First-principles data

AlHfC [#186] / r²SCAN / ΔEf -0.43 eV per atom
Fe2OSe2 [Imm2] / r²SCAN / calculated density 4.11 g/cm3 / cohesive energy 4.12 eV per atom
CrNi₆O₈ [#225] / r2SCAN+U / computed band gap 0.61 eV
GaZnCuS₃ [#21], (101)-oriented surface / r²SCAN / surface formation energy 0.55 J m⁻²
Mg₂Y₂O₅ [#2] / r²SCAN / net magnetization 0.00 μB/atom
Sr2TaP2 [P-421m] / r²SCAN / ΔEf -0.95 eV per atom
HoOF [#166] / HSE06 (remark: 4f levels left out) / computed band gap 6.79 eV
HgPt [#191] / r²SCAN / mean atomic volume 20.8 Å^3/atom; vs expt.: HgPt (P4/mmm): volume = 16.88 Å³/atom (diffraction)
BaNiSe₂O₆ [#148] / r2SCAN+U / net magnetization 0.00 μB/atom
MgCu₃Si₄O₁₂ [#51] / r2SCAN+U / mean atomic volume 11.4 Å^3/atom
TiMgLaN₃ [#9] / r²SCAN / computed direct gap Eg^dir 1.47 eV
NiTe [R-3m] / r2SCAN+rVV10 / calculated density 7.37 g/cm3 / cohesive energy 3.89 eV per atom / DOS at the Fermi level 0.68 per eV per atom; vs expt.: NiTe (NiAs type, P63/mmc): density = 8.37 g/cm³ (powder, X-ray density); NiTe (P63/mmc): cohesive energy = 660 kJ/mol (heats of formation)
Ag₂OF [#67] / r²SCAN / ΔEf -0.58 eV per atom
Zr₃BN₅ [#47] / r²SCAN / computed direct gap Eg^dir 1.34 eV
Ru₂BaO₆ [#162] / r²SCAN / mean atomic volume 14.9 Å^3/atom
MnTa₄C₃ [#194], (10-11)-oriented surface / r²SCAN / surface formation energy 2.52 J m⁻²
NiSe [#12] / r2SCAN+rVV10 / net magnetization 0.00 μB/atom
V₂ZrO₆ [#14] / r2SCAN+U / maximum atomic magnetic moment μ_max 0.79 Bohr magnetons / saturation magnetisation μ_0M_s 0.25 T / lowest energy among non-FM spin configurations, referenced to FM 1 meV per magnetic atom
Ga₂O₃ [#12], (10-1)-oriented surface / r²SCAN / surface formation energy 0.50 J m⁻²
HgAgCl₄ [#14] / r2SCAN+rVV10 / computed band gap 0.00 eV
GaAuPd₂O₅ [#164] / r²SCAN (remark: the magnetic order is undecided) / maximum atomic magnetic moment μ_max 0.26 Bohr magnetons / saturation magnetisation μ_0M_s 0.00 T / absolute value of the spin polarization at EF 1 % / lowest energy among non-FM spin configurations, referenced to FM 0.0 meV per magnetic atom
Be₄P₂S [#137], (116)-oriented surface / r2SCAN+rVV10 / ionization potential (IP) 5.45 eV
NaCuTe [P4/nmm], (001) surface / r2SCAN+rVV10 / surface formation energy 0.30 J m⁻²
TaNF₂ [#61] / r2SCAN+rVV10 / calculated density 8.22 g/cm3 / energy relative to the most stable decomposition products 6 meV/atom / cohesive energy 6.34 eV per atom